Calculated properties

Q: What does HSE give for cubic Sr<sub>2</sub>AlAsO<sub>6</sub> [#225] (-1% [111] uniaxial strain)?
A: The calculated smallest valence-to-conduction band gap at the same k-point is 3.365 eV.

Task: estimate the HISS result for rhombohedral MgO [#160].
Answer: calculated smallest valence-to-conduction band gap at the same k-point 6.255 eV
Measurements on MgO (Fm-3m) find a band gap of 7.7 eV (direct, optical).

Q: What does DD-PBE0 give for triclinic PtS<sub>2</sub>Cl<sub>6</sub> [#2] (under an applied pressure of 6 GPa)?
A: The calculated smallest valence-to-conduction band gap at the same k-point is 3.072 eV.

Task: estimate the vdW-DF3-opt1 result for monoclinic Sr<sub>2</sub>Ge<sub>4</sub>Sb<sub>3</sub>As [#8] (using the Sr<sub>2</sub>Sn<sub>4</sub>Sb<sub>3</sub>As cell parameters) (remark: doubtful: the gap is so narrow that the bands may be crossed or inverted).
Answer: calculated smallest valence-to-conduction band gap at the same k-point 0.235 eV

Task: estimate the HSE result for orthorhombic MgSnO<sub>3</sub> [#63].
Answer: calculated smallest valence-to-conduction band gap at the same k-point 3.913 eV

Q: What does LDA+SOC give for trigonal Mg<sub>3</sub>STe<sub>2</sub> [#164] (remark: doubtful: the gap is so narrow that the bands may be crossed or inverted)?
A: The calculated smallest valence-to-conduction band gap at the same k-point is 0.872 eV.

Q: What does HSE give for Mg3Zn2O5 [I4/mmm] (at 3 GPa)?
A: The calculated smallest valence-to-conduction band gap at the same k-point is 5.016 eV.

Task: estimate the r2SCAN+D4 result for triclinic ZnIn<sub>3</sub>AsSe<sub>4</sub> [#1].
Answer: calculated smallest valence-to-conduction band gap at the same k-point 1.284 eV

Task: estimate the HSE result for cassiterite (SnO<sub>2</sub>) ((110) biaxial strain, ε = +2.4%).
Answer: calculated smallest valence-to-conduction band gap at the same k-point 2.346 eV
Experiment gives unstrained SnO2 (P42/mnm) a band gap of 3.6 eV (300 K, optical).

Q: What does DFT-LDA give for rhombohedral B<sub>4</sub>N<sub>2</sub>PAs [#160] (+1.6% [11-20] uniaxial strain) (remark: doubtful: the gap is so narrow that the bands may be crossed or inverted)?
A: The calculated smallest valence-to-conduction band gap at the same k-point is 0.750 eV.

Q: What does HSE give for cubic Rb<sub>2</sub>LiTlCl<sub>6</sub> [#225] (using the Cs<sub>2</sub>LiTlCl<sub>6</sub> cell parameters)?
A: The calculated smallest valence-to-conduction band gap at the same k-point is 2.870 eV.

Q: What does HSE give for rhombohedral LuCuOS [#166]?
A: The calculated smallest valence-to-conduction band gap at the same k-point is 2.675 eV and the harmonic mean of the directional hole effective masses is 0.735 mₑ.

Task: estimate the TPSS result for InAlMo2O8 [P-3m1].
Answer: calculated smallest valence-to-conduction band gap at the same k-point 3.364 eV

Q: What does TM give for tetragonal HgZn<sub>4</sub>Te<sub>5</sub> [#119] (under an applied pressure of 6 GPa)?
A: The calculated smallest valence-to-conduction band gap at the same k-point is 1.417 eV.

Q: What does HSE give for tetragonal K<sub>2</sub>GeMoN<sub>4</sub> [#82]?
A: The calculated smallest valence-to-conduction band gap at the same k-point is 3.651 eV.

Q: What does HISS give for cubic ZrRuCoAl [#216]?
A: The calculated smallest valence-to-conduction band gap at the same k-point is 1.005 eV.